Computed values

## S<sub>8</sub>Sn<sub>3</sub>Ti (R-3m), uniaxially strained by +3% along [11-20]
DFT (LDA) results
volume: 21.7 Å³ per atom

## ordered Ga<sub>0.75</sub>Al<sub>0.25</sub> (I4/mmm), at p = 8 GPa
DFT-PBE results
electronic density of states near the Fermi level (within about 0.2 eV): 0.389 states/eV per atom
mean Fermi velocity ⟨v<sub>F</sub>⟩: 14.90 10⁵ m/s

## zinc-blende lead(II) selenide
DFT (LDA) results
energy per atom referenced to the Pm-3m structure: 104.0 meV per atom

## tetragonal lanthanum dicarbide, at p = 2 GPa
SevenNet-0 (machine-learned potential) results
volume: 16.8 Å³ per atom
observed: LaC2 (I4/mmm) at ambient pressure: volume 16.95 Å³/atom (diffraction)

## MoSTe (F-43m)
DFT-PBEsol results
ρ: 6.508 g/cm^3
nearest-neighbor distance averaged over all atoms: 2.505 Å
a: 10.14 Å
mean Mo-site bond distance (CN = 3): 2.350 Å

## W2TiGeSi5 (I4mm), +2% biaxial strain in the (001) plane
DFT-PBEsol results
electronic density of states near the Fermi level (within about 0.2 eV): 0.251 states/eV per atom
energy relative to the unstrained structure: 14.36 meV per atom
mean in-plane normal stress in the tension-positive convention: 8.084 GPa

## HfPt<sub>2</sub>Se<sub>6</sub> (P-3m1), uniaxially strained by +1% along [1-100]
PBE+D3(BJ) results
a: 3.761 Å
unit-cell parameter c: 15.98 Å
ρ: 8.902 g/cm^3
nearest-neighbor distance averaged over all atoms: 2.569 Å
minimum distance from Hf to its nearest neighbors: 2.675 Å
maximum first-shell Hf–neighbour separation r<sub>max</sub>: 2.683 Å

## Cu<sub>4</sub>S<sub>4</sub>Ti (I-42m)
mBJ results
calculated electronic band gap: 1.65 eV

## Pt3NiGe2Si2 (Pm), -4.5% biaxial strain in the (001) plane, other dimensions held
DFT (LDA) results
electronic density of states near the Fermi level (within about 0.2 eV): 0.276 states/eV per atom

## ordered Ge<sub>0.25</sub>Si<sub>0.75</sub> (Cm), uniaxially strained by +1.5% along [100]
MACE-MPA-0 (machine-learned potential) results
energy relative to the unstrained structure: 1.782 meV per atom
uniaxial stress (+ tensile, − compressive): 1.811 GPa

## B<sub>3</sub>InN<sub>4</sub> (Imm2)
SevenNet-l3i5 (machine-learned potential) results
remark: doubtful: it includes the strain energy of another functional's geometry
formation enthalpy: -0.10 eV atom⁻¹

## A15 Mo3Ga (Pm-3n), +2% biaxial strain in the (001) plane
DFT-PBE results
electronic density of states near the Fermi level (within about 0.2 eV): 0.490 states/eV per atom
energy relative to the unstrained structure: 16.54 meV per atom
mean in-plane normal stress in the tension-positive convention: 8.702 GPa

## ScLuAl2O6 (P21/c)
DFT-HSE06 results
calculated minimum vertical band gap: 4.778 eV

## Al<sub>2</sub>In<sub>5</sub>N<sub>5</sub>Sb<sub>2</sub> (R3m)
DFT-PBEsol results
calculated electronic band gap: 0.00 eV

## GaAlAsP (Cm), -1.5% uniaxial strain along [100]
DFT-r2SCAN results
maximum first-shell Ga–neighbour separation r<sub>max</sub>: 2.451 Å
average Poisson strain: 0.358 %

## HgRu<sub>2</sub>Si (P4/mmm), uniaxially strained by -2.4% along [110]
PET-MAD-S 1.6 (machine-learned potential) results
energy relative to the unstrained structure: 4.687 meV per atom
uniaxial stress (+ tensile, − compressive): -4.367 GPa

## ordered Sn<sub>0.5</sub>Ge<sub>2.5</sub>N<sub>4</sub> (Pm)
DFT-PBEsol results
m<sub>e</sub>*: 0.22 m₀

## InGaSSe (P-6m2)
DFT (LDA) results
calculated minimum vertical band gap: 0.621 eV

## fluorite-type Ga<sub>2</sub>Pt
DFT-PBE results
electronic density of states near the Fermi level (within about 0.2 eV): 0.423 states/eV per atom
mean Fermi velocity ⟨v<sub>F</sub>⟩: 9.669 10⁵ m/s
intraband plasma frequency ω<sub>p</sub> (isotropic average): 7.930 eV
orientation-averaged ρλ product: 8.274 10⁻¹⁶ Ω m²

## chromium thiophosphate, two-dimensional crystal
HSE03 results
total magnetic moment per atom: 0.50 μ_B/atom

## AlIn<sub>2</sub>O<sub>6</sub>Sc (R3), uniaxially strained by +2% along [0001], zero transverse strain
DFT-PBE results
remark: doubtful
harmonic mean of the directional hole effective masses: 2.088 m₀

## Al<sub>3</sub>As<sub>2</sub>Sb (I-4m2)
AM05 results
polycrystalline shear wave velocity: 3.015 km s⁻¹
Debye temperature from elastic constants: 341.2 K

## SrCaRu2O6 (I-42m), +2.4% biaxial strain in the (001) plane
DFT-PBE results
electronic density of states near the Fermi level (within about 0.2 eV): 0.803 states/eV per atom
energy relative to the unstrained structure: 8.806 meV per atom
mean in-plane normal stress in the tension-positive convention: 0.681 GPa

## Ag<sub>2</sub>CuSn (P-6m2), at p = 4 GPa
DFT (LDA) results
electronic density of states near the Fermi level (within about 0.2 eV): 0.321 states/eV per atom